Calculated properties

Calculations on NbY3O7 in Cmcm, #63 ((001) biaxial strain, ε = +0.8%) with HSE06 hybrid DFT yield a volume of 13.1 Å³/atom. With r2SCAN meta-GGA, we obtain for SnNiPt3Pd3 in Amm2, #38 a volume of 15.1 Å³/atom. With DFT-LDA, we obtain for Ga2Y in I4_1/amd, #141 a volume of 19.7 Å³/atom. Experiment gives Ga2Y (P6/mmm) a volume of 21.10 Å³/atom (diffraction). Calculations on aluminum nitride in Fm-3m, #225 (uniaxial strain ε = -1.5% along [001]) with CHGNet 0.3.0+D3(BJ) (machine-learned potential) yield a volume of 8.1 Å³/atom. When unstrained AlN (P63mc) is measured, the volume is 10.43 Å³/atom (diffraction). Calculations on TiZr3Sb2As2 in P-6m2, #187 (P3m1 atomic arrangement with 15% mixed pairs) with PET-MAD-S 1.6 (machine-learned potential) yield a volume of 21.6 Å³/atom. Calculations on Ga2Ti7O6 in C2/m, #12 with r2SCAN meta-GGA yield a volume of 11.8 Å³/atom. Calculations on Ga2Rh3Mn in P-3m1, #164 (parallel spin alignment) with r2SCAN meta-GGA yield a volume of 13.7 Å³/atom. Calculations on GaZnLa in Imm2, #44 with PET-OMat-S (machine-learned potential) yield a volume of 22.8 Å³/atom.